Simulation summary

TiSnS<sub>4</sub> (titanium tin sulfide) in C2/m, #12, Ga replacing Ti (GaTi), 25% Ga-doped by DFT (PBEsol) (remark: doubtful) -> near-Fermi-level density of states (DOS, window half-width ≈ 0.4 eV) 0.301 states/eV per atom
InAl<sub>2</sub>P<sub>2</sub>As(11-20) surface in P3m1, #156, film 8.0 angstroms in thickness by DFT (PBEsol) -> mean nearest-neighbour (NN) spacing 2.391 Å, film thickness (nucleus to nucleus) 6.751 Å, closest atom–atom distance 2.340 Å
indium bismuthide in P4/nmm, #129 by DFT (PBEsol) -> length of lattice vector a 4.873 Å, lattice constant c 4.910 Å [measured: a = 5.012, c = 4.779 Å (PbO type, neutron powder diffraction)]
4H-silicon carbide(10-10) surface in P6<sub>3</sub>mc, #186, 5.4 Å film with H-terminated surfaces by DFT (PBE) -> nucleus-to-nucleus film thickness excluding hydrogen atoms 4.435 Å, minimum interatomic distance excluding H atoms 1.883 Å
MoSeTe in P6<sub>3</sub>mc, #186, ultrathin sheet, layer count 2 by DFT-LDA -> average electron effective mass 0.59 m_0
HfTaTiRuO8 in P-1 by LAK -> total magnetic moment per atom 0.08 Bohr magnetons per atom
Al<sub>5</sub>As<sub>4</sub>Sb in I-4m2, #119, neutral vacancy on the Al sublattice (VAl) (site 2 of 3), supercell size: 30 atoms, reference: pure elements by MACE-MPA-0 (machine-learned potential) -> E<sub>f</sub> 3.25 eV
rock-salt zirconium nitride(0 0 1) surface in Fm-3m, #225, film 13.7 angstroms in thickness by DFT-LDA -> near-Fermi-level density of states (DOS, window half-width ≈ 0.2 eV) 0.287 states/eV per atom
PtTe (platinum telluride) in R-3m, #166, ε<sub>biaxial</sub> = -1%, strain plane (0001) by DFT (PBE) -> length of lattice vector a 3.926 Å, lattice constant c 21.14 Å [measured: unstrained PtTe (ZrCl type, R-3m): a = 3.963, c = 19.983 Å (monoclinic structure described in idealised rhombohedral symmetry, hexagonal axes)]
HZO in P2<sub>1</sub>2<sub>1</sub>2<sub>1</sub>, #19 by DFT (PBEsol) -> mean atomic volume 11.5 Å³ per atom
In<sub>2</sub>AlAs<sub>3</sub> (indium aluminum arsenide) in P3m1, #156 by SevenNet-l3i5 (machine-learned potential) -> mean atomic volume 27.6 Å³ per atom
Fe2Ni2AuCu in Pm, neutral Au vacancy, 36-atom cell, from the pure elements by DFT (PBE) -> E<sub>f</sub> 0.83 eV
In3GaSb4 in Cm by DFT (PBE) -> ΔH<sub>f</sub> -0.12 eV atom⁻¹
niobium diselenide in P6<sub>3</sub>/mmc, #194, ultrathin sheet, layer count 3 by r2SCAN meta-GGA -> near-Fermi-level density of states (DOS, window half-width ≈ 0.2 eV) 0.619 states/eV per atom
Sc2Te3 in R-3m, neutral Te vacancy (3-fold site), 35-atom cell, Te-rich by DFT-LDA (remark: doubtful: it includes the strain energy of another functional's geometry) -> E<sub>f</sub> 3.03 eV
TiTaCoAl<sub>3</sub> intermetallic in Amm2, #38, (0 1 0) facet, film 7.3 angstroms in thickness by MACE-MPA-0 (machine-learned potential) -> surface energy γ 1.82 J m⁻²
anatase titanium dioxide in I4<sub>1</sub>/amd, #141 by DFT (PBE) -> computed bandgap 2.13 eV [measured: band gap 3.2 eV (anatase)]
indium(0 0 1) surface in Cmce, #64, film 10.1 angstroms in thickness by DFT (PBEsol) -> mean nearest-neighbour (NN) spacing 2.983 Å, film thickness (nucleus to nucleus) 7.904 Å, closest atom–atom distance 2.959 Å
TaMo in Cmmm, (100) surface, 6.4 Å film by DFT (PBE) (remark: doubtful: it includes the strain energy of another functional's geometry) -> surface energy γ 3.34 J m⁻²
YInTeSe in R3m, #160 by DFT-LDA (remark: doubtful: it includes the strain energy of another functional's geometry) -> ΔH<sub>f</sub> -1.18 eV atom⁻¹
CdZnTe<sub>2</sub> (cadmium zinc telluride) in I-42d, #122, (1 1 0) facet, film 8.9 angstroms in thickness by PBE+D3(BJ) -> surface energy γ 0.39 J m⁻²
ZrNi4As2 in P42/mnm, Al substituting for Ni, 12.5% Al by DFT (PBEsol) -> length of lattice vector a 7.069 Å, lattice constant c 3.729 Å, avg. dopant–NN distance (9 neighbors) 2.498 Å, change in average atomic volume 2.703 %
FeNi<sub>2</sub>O<sub>4</sub> (iron nickel oxide) in Fd-3m, #227 by DFT (PBEsol) (remark: doubtful) -> ΔH<sub>f</sub> -0.89 eV atom⁻¹
CaSc<sub>2</sub>CO<sub>2</sub> in I4/mmm, #139 by DFT (PBEsol) (remark: doubtful) -> hole effective mass (harmonic mean over directions) 0.402 m_0
chalcopyrite ZnGeP2 in I-42d by DFT (PBE) -> length of lattice vector a 5.504 Å, lattice constant c 10.85 Å, calculated density 4.038 g/cm^3, mean nearest-neighbour (NN) spacing 2.368 Å, closest atom–atom distance 2.363 Å [measured: a = 5.465 Å, density 4.17 g/cm³ (chalcopyrite)]
Sr2HfO4 in Pbam, (010) surface, 10.3 Å film by PBE0@PBE -> computed bandgap 5.05 eV
zinc metastannate in R32, #155, neutral vacancy on the Sn sublattice (VSn), supercell size: 40 atoms, reference: pure elements by DFT-LDA (remark: doubtful: it includes the strain energy of another functional's geometry) -> E<sub>f</sub> 10.00 eV
Ga<sub>2</sub>Al<sub>3</sub>P<sub>2</sub>As<sub>3</sub> in Cm, #8 by PBE+D3 (remark: doubtful) -> average electron effective mass 0.34 m_0
Ge<sub>3</sub>Sn in P-4m2, #115, neutral Sn self-interstitial (Sn<sub>i</sub>), 32-atom supercell, Ge-rich conditions by DFT (PBEsol) (remark: doubtful: a label or description may not fit the structure that was computed) -> E<sub>f</sub> 2.41 eV
MoSSe in P3m1, #156, ultrathin sheet, layer count 4 by PBE+D3(BJ) -> mean nearest-neighbour (NN) spacing 2.445 Å, vertical distance between the top and bottom atoms 21.98 Å, average interlayer spacing 6.265 Å
CdCrSe<sub>2</sub> (cadmium chromium selenide) in R3m, #160, (11-20) facet, film 6.2 angstroms in thickness by DFT (PBEsol) -> work function φ 4.54 eV
rock-salt KCl in Fm-3m, (001) surface, 12.5 Å film by r2SCAN meta-GGA -> CBM depth below vacuum 0.73 eV [measured: KCl (Fm-3m): electron affinity 0.413 eV]